Calculated properties

## Br1 La1 Se1 (space group Pnma), (010) slab, film 4.5 angstroms in thickness
DFT (PBE) results
electron affinity (EA): 3.3 eV

## S1 Se1 W1 (space group P-3m1), two-dimensional crystal, 3-layer slab
DFT (LDA) results
remark: doubtful
electron affinity (EA): 4.5 eV

## Sb2 Sn1 Te4 (space group R-3m), two-dimensional crystal, thickness 1 layer
rVV10 results
electron affinity (EA): 4.5 eV

## ε-InSe (space group P-6m2), two-dimensional crystal, 2-layer slab
HSEsol results
electron affinity (EA): 4.4 eV
observed: InSe (layered, R3m): electron affinity 4.45 eV (few layers)

## Al2 O3 (space group R-3), (11-20) slab, film 7.2 angstroms in thickness
DFT (PBE) results
electron affinity (EA): 3.6 eV
observed: Al2 O3 (phase not stated): electron affinity 1.92 eV

## Ge1 Se2 (space group Fdd2), (100) slab, film 12.7 angstroms in thickness
revTPSS results
electron affinity (EA): 4.2 eV

## Cd2 P2 Sr1, slab cut parallel to the (0001) plane, ~15 Å thick, indexed on the ordered crystal's axes
DFT (PBEsol) results
electron affinity (EA): 3.7 eV

## In3GaN3As (space group P3m1), (11-20) surface, 5.4 Å film
revPBE+D3(BJ) results
electron affinity (EA): 4.5 eV